First-principles data

* AgTiAl2 in P-6m2: DFT (PBE) V/N 16.6 Å^3/atom
* fcc Pt: RPBE V/N 16.0 Å^3/atom [expt.: volume 15.08 Å³/atom (diffraction)]
* CdY2Se4 in #156, at 0.5 GPa: DFT (PBEsol) V/N 32.3 Å^3/atom
* KLiSO4 in P63: MACE-MPA-0 (machine-learned potential) V/N 15.0 Å^3/atom [expt.: volume 14.12 Å³/atom (diffraction)]
* TaNb2CN2 in #156: MACE-MPA-0 (machine-learned potential) V/N 11.2 Å^3/atom
* Pb2Si6C5Ge3 in P3m1: rev-vdW-DF2 V/N 15.9 Å^3/atom
* AlGaHf4C2 in #187: SevenNet-0 (machine-learned potential) V/N 16.8 Å^3/atom
* WTaS2Se2 in #156, biaxial ε∥ = -3%, (0001) plane: PBE+D3(BJ) V/N 18.3 Å^3/atom
* 2H-SiC in #186, biaxial ε∥ = +1%, (0001) plane: DFT (PBE) V/N 10.7 Å^3/atom [expt.: unstrained SiC (P63mc): volume 10.34 Å³/atom (diffraction)]
* Zr2HfCN2 in #156, -2.4% uniaxial strain parallel to [0001]: PET-OMAD-S (machine-learned potential) V/N 11.8 Å^3/atom
* TiBi2PbO6 in #146, biaxial ε∥ = +1%, (0001) plane: r2SCAN meta-GGA V/N 15.0 Å^3/atom
* IrMn3N in #221, biaxial ε∥ = +0.5%, (001) plane: DFT (PBE) (remark: doubtful) V/N 10.7 Å^3/atom [expt.: unstrained IrMn3N (Pm-3m): volume 11.98 Å³/atom (diffraction)]
* Ta3HfC2N2 in #156: DFT (PBE) V/N 11.7 Å^3/atom
* HfSiC2 in #160, biaxial ε∥ = +1.5%, (0001) plane: DFT (PBE) V/N 13.6 Å^3/atom
* HfWTi2O8 in Cm, +3% uniaxial strain along [010]: DFT-LDA V/N 12.5 Å^3/atom
* BiSb7Te12 in #160, biaxial ε∥ = -1%, (0001) plane: PBE+D3(BJ) V/N 31.4 Å^3/atom
* TaNb2C3 in Immm, -2.25% uniaxial strain along [001]: r2SCAN meta-GGA V/N 11.1 Å^3/atom
* ZnSiN2 in P3m1, +2% biaxial strain in the (11-20) plane: DFT (PBE) V/N 11.1 Å^3/atom
* AgPtW6 in #200: EAM (force field) V/N 16.7 Å^3/atom
* zinc-blende HgSe in F-43m, +1.2% biaxial strain in the (111) plane: DFT (PBEsol) V/N 29.4 Å^3/atom [expt.: unstrained HgSe (F-43m): volume 28.15 Å³/atom (diffraction)]
* ZrFeLiO4 in #74: PBE+U V/N 12.1 Å^3/atom
* Ni2LaSi2 in #139: PET-MAD-S 1.6 (machine-learned potential) V/N 16.2 Å^3/atom
* wurtzite AlN: r2SCAN+rVV10 V/N 10.4 Å^3/atom [expt.: volume 10.43 Å³/atom (diffraction)]
* LiNaB2O4 in #82, at 3 GPa: PET-MAD-S 1.6 (machine-learned potential) V/N 7.7 Å^3/atom
* Sn2SSe in P4/mmm, -0.8% uniaxial strain along [100]: DFT (PBE) V/N 26.3 Å^3/atom
* ordered Si0.5Ge0.25Sn0.25 in #115, -0.8% uniaxial strain parallel to [110]: PET-OMAD-S (machine-learned potential) V/N 23.9 Å^3/atom
* ZrNb3Al2C2 in P3m1: MACE-MPA-0 (machine-learned potential) V/N 15.4 Å^3/atom
* 3R graphite (C), biaxial ε∥ = +1%, (0001) plane: GFN1-xTB (tight binding) V/N 8.7 Å^3/atom [expt.: unstrained C (R-3m): volume 8.74 Å³/atom (diffraction)]
* AuAl3 in I4/mmm: MACE-MPA-0 (machine-learned potential) V/N 16.7 Å^3/atom
* GaZnScO4 in #160: MACE-MPA-0 (machine-learned potential) V/N 11.7 Å^3/atom
* In4GaScN6 in Cm: PET-MAD-S 1.6 (machine-learned potential) V/N 14.6 Å^3/atom
* TaWO4 in #31, at 12 GPa: DFT (PBEsol) V/N 10.6 Å^3/atom